C14 Laves phase HfMn2 by LAK → mean atomic volume 17 Å³ per atom [experiment: volume 14.79 Å³/atom (diffraction)]
Pd2MnSn (Fm-3m, #225) by OFR2 → μ_spin(Mn) 3.99 μ_B [experiment: ordered moment 4.23 μB (for Mn, magnetic and neutron diffraction study)]
Mn3Sn (P63/mmc) by BLYP → lattice parameter a 5.684 Å, c 4.418 Å [experiment: a = 5.665, c = 4.533 Å (Ni3Sn (D0_19) type, Mn-saturated at 490-640 C, X-ray diffraction)]
RbY(TeO3)2 (Pnma, #62) by BEEF-vdW → mean atomic volume 20 Å³ per atom [experiment: volume 17.90 Å³/atom (298 K, diffraction)]
double perovskite Ca2AlTaO6 by HSE06 → computed bandgap energy 5.9 eV
antifluorite Be2B (Fm-3m, #225) by PBE → lattice parameter a 4.569 Å [experiment: a = 4.67 Å (cubic)]
UAs2 (P4/nmm, #129) by MACE-MPA-0 (a learned potential that was trained on PBE), at its own relaxed structure and not DFT's → E_f -0.7 eV/atom [experiment: formation enthalpy -251 kJ/mol (298 K)]
BaTi5O11 (P21/c) by B3LYP → lattice parameter a 7.607 Å, unit-cell parameter b 14.206 Å, c 10.041 Å, lattice angle β 130.35 °
covellite CuS (P6_3/mmc, #194) by vdW-DF2 → mean atomic volume 19 Å³ per atom [experiment: volume 16.82 Å³/atom (55 K, diffraction)]
gamma-CsPbI3 by HSE06 → computed direct band gap 2.30 eV
RbPb2Br5 (I4/mcm) by LAK → computed bandgap energy 3.5 eV [experiment: optical gap 3.51 eV (tetragonal layered, powder, optical absorption spectroscopy)]
BaSnS2 (P2_1/c, #14) by r²SCAN+D4 → mean atomic volume 29 Å³ per atom [experiment: volume 28.57 Å³/atom (diffraction)]
wolframite-type MnMoO4 (P2/c) by B3LYP → ε(0) 18 [experiment: MnMoO4 (C2/m): static permittivity 8.5 (ceramic, microwave frequency)]
B2 ScAl (Pm-3m) by vdW-DF2 → lattice parameter a 3.406 Å [experiment: a = 3.388 Å]
KVO3 (Pbcm, #57) by B3LYP (remark: of the electrons alone, at long wavelengths) → refractive index 1.70, n_max − n_min 0.0992 [experiment: refractive index 1.842 (at 589 nm, middle principal value), size of the birefringence 0.142]
spinel ZnFe2O4 (Fd-3m) by PBE+U → effective isotropic shear modulus μ 66.4 GPa, Young's modulus (isotropic average) 175 GPa, polycrystalline Poisson's ratio ν 0.317, C11 222 GPa, C12 127 GPa, C13 127 GPa [experiment: shear modulus 62.5 GPa (single crystal, Hill average of ultrasonic elastic constants of Watanabe et al.), C11 250.5 GPa (ultrasonic phase comparison), C12 140.8 GPa (single crystal, ultrasonic)]
cubic BAs (F-43m, #216) by r²SCAN-L → computed bandgap energy 1.4 eV [experiment: band gap 1.82 eV (cubic (zinc blende), single crystal, 300 K, UV-visible absorption)]
ZnS2 (Pa-3) by r²SCAN0 → computed direct band gap 3.82 eV
Mo5Ge3 (P63/mcm) by optB86b-vdW → μ_spin(Mo) 0.00 μ_B
tetragonal rutile SnO2 by r²SCANh (remark: without LO-TO splitting) → highest phonon wavenumber at q = 0 (without LO–TO splitting) 783 1/cm [experiment: highest zone-centre phonon 776 cm⁻¹ (rutile, B2g Raman)]
AlB2-type TaB2 (P6/mmm, #191) by revTPSS → mean atomic volume 9 Å³ per atom [experiment: volume 8.93 Å³/atom (diffraction)]
Bi2MnTe4 (R-3m, #166) by r2SCAN → magnetization M 0.7 Bohr magnetons per atom
fcc Ca (Fm-3m, #225) by r²SCAN0 → C33 24.2 GPa, C44 20.0 GPa, C66 20.0 GPa [experiment: C44 14 GPa (single crystal)]
zircon LuVO4 by r²SCAN+D4 → highest zone-centre mode frequency (LO/TO splitting included) 977 1/cm
CeRhAs (Pnma, #62) by rVV10 → μ_spin(Ce) 0.00 μ_B
c-BN by r2SCAN → C33 824 GPa, C44 467 GPa, C66 467 GPa [experiment: C44 480 GPa (cubic)]
iridarsenite (IrAs2) by HSEsol → computed bandgap energy 1.5 eV [experiment: optical gap 1.0 eV (300 K, direct, approximate)]
NiSO4 (Cmcm, #63) by revPBE+D3 (remark: D3 may have made this false) → mean atomic volume 11 Å³ per atom [experiment: volume 10.68 Å³/atom (diffraction)]
YVO4 (I41/amd), on the r2SCAN structure by r²SCAN with independent particles and r²SCAN's gap, at 589 nm → refractive index 2.22, n_max − n_min 0.220 [experiment: refractive index 2.1 (tetragonal, single crystal, average index), size of the birefringence 0.2225 (single crystal, at 633 nm, 298 K)]
Li3NiCoMnO6 (C2, #5) by PBE+U → E_f -1.8 eV/atom
B1 BaS by LDA → ε(0) 14 [experiment: static permittivity 11.3]
wolframite NiWO4 by LDA → E_f -1.9 eV/atom [experiment: formation enthalpy -1128.8 kJ/mol, or -1.9499 eV/atom (monoclinic, 298 K)]